[DFT-r2SCAN] Mg5SeS4 [I4/mmm, tetragonal]: aa component of the lattice thermal conductivity tensor at 300 K (BTE with r2SCAN force constants) = 8.48 W/(m K), b-axis lattice thermal conductivity at 300 K from the Boltzmann transport equation with r2SCAN = 8.48 W/(m K), c-axis lattice thermal conductivity at 300 K from the Boltzmann transport equation with r2SCAN = 5.80 W/(m K), cutoff MFP giving half of the total lattice thermal conductivity at 300 K by the BTE with the r2SCAN meta-GGA = 35.7 nm, direction-averaged phonon thermal conductivity of the isotopically pure crystal at 300 K from the Boltzmann transport equation with r2SCAN = 7.76 W/(m K), r2SCAN BTE 4ph share of heat-carrying phonon scattering at T = 300 K = 14.0 %
[r²SCAN+rVV10] BiSiTe3 [P-31m, trigonal]: aa component of the lattice thermal conductivity tensor at 300 K (BTE with r2SCAN force constants) = 2.96 W/(m K), b-axis lattice thermal conductivity at 300 K from the Boltzmann transport equation with r2SCAN = 2.96 W/(m K), c-axis lattice thermal conductivity at 300 K from the Boltzmann transport equation with r2SCAN = 0.94 W/(m K), cutoff MFP giving half of the total lattice thermal conductivity at 300 K by the BTE with the r2SCAN meta-GGA = 56.9 nm, direction-averaged phonon thermal conductivity of the isotopically pure crystal at 300 K from the Boltzmann transport equation with r2SCAN = 2.30 W/(m K), r2SCAN BTE 4ph share of heat-carrying phonon scattering at T = 300 K = 8.1 %; vs expt.: BiSiTe3 (R-3): thermal conductivity 1.01 W/(m K) (polycrystal, 310 K, less the electrons' part), thermal conductivity 0.84 W/(m K) (single crystal, 320 K, less the electrons' part)